Computed values

Formula; Symmetry; System; measured; Functional; Remark; Highest Γ-point phonon frequency [1/cm]
zirconium disulfide; Fd-3m, No. 227; -; ZrS2 (P-3m1): highest zone-centre phonon = 335 cm⁻¹ (Raman at room temperature); PET-OMAD-S (machine-learned potential); without LO-TO splitting; 327
Ti4TaCo3; P4/mmm, No. 123; -; -; r²SCAN; without LO-TO splitting; 321
CsScS2; P6_3/mmc, No. 194; -4.5% axial strain along [1-100] at fixed cross-section; -; rVV10; without LO-TO splitting; 368
Ga2Al2P3Sb; C2; -; -; LDA; without LO-TO splitting; 439